| formula | symmetry | case | theory | remark | result | lab value |
|---|---|---|---|---|---|---|
| monoclinic ordered In<sub>0.8</sub>Al<sub>0.2</sub>As<sub>0.6</sub>Sb<sub>0.4</sub> | Cm | - | HSEsol | doubtful: the step to a band edge, which was taken from another method's bands, may not hold here | computed bandgap 0.0 eV | - |
| tetragonal CsAgF<sub>2</sub> | P4/mmm | - | DFT-PBEsol | - | harmonic mean of the directional hole effective masses 1.745 m0 | - |
| monoclinic YNbO<sub>4</sub> | P2/c | starting from the P2/c structure | WC | doubtful: it includes the strain energy of another functional's geometry | formation enthalpy -3.3 eV per atom | - |
| tetragonal CaWO<sub>4</sub> | I4<sub>1</sub>/amd | - | DFT-r2SCAN | - | mean atomic volume 15 Å³ per atom | CaWO4 (I41/a): volume 13.02 Å³/atom (298 K, diffraction) |
| Mg2AsBr | R-3m, no. 166 | (10-10) biaxial strain, ε = +1% | DFT-PBE | - | mean atomic volume 24 Å³ per atom | - |
| tetragonal Hf<sub>3</sub>Zr<sub>4</sub>C<sub>2</sub>N<sub>5</sub> | I4mm | - | DFT-PBE | doubtful: it includes the strain energy of another functional's geometry | formation enthalpy -1.6 eV per atom | - |
| rhombohedral Ca<sub>3</sub>CrGaO<sub>6</sub> | R-3c | - | DFT-r2SCAN | - | magnetic moment 0.0 μB/atom | - |
| tetragonal Ge<sub>2</sub>Si | I-4m2 | - | GFN1-xTB (tight binding) | without LO-TO splitting | highest phonon wavenumber at q = 0 (without LO–TO splitting) 325 cm⁻¹ | - |
| monoclinic TiWO<sub>5</sub> | Cc | (100) plane strained biaxially by +2.4% | DFT-PBE | - | unit-cell parameter a 12.46 angstrom; lattice parameter b 5.010 angstrom; c-axis lattice parameter 5.651 angstrom; crystallographic density D<sub>x</sub> 6.049 g cm⁻³; average nearest-neighbor distance 1.815 angstrom; distance from tungsten to the closest atom in its first coordination shell 1.773 angstrom | - |
| Sn5C4Ge | R3m | at 2.5 GPa | AM05 | - | density of states within about 0.2 eV of the Fermi energy 0.173 states/eV per atom | - |
| cubic V<sub>6</sub>GaSi | Pm-3 | (001) plane strained biaxially by -4.5% | DFT-PBEsol | - | mean atomic volume 12 Å³ per atom | - |
| C15 TaCo2 | Fd-3m | +3.6% uniaxial strain along [001] | EAM (force field) | - | strain-induced change in total energy 7.903 meV per atom; uniaxial stress (+ tensile, − compressive) 5.433 GPa | - |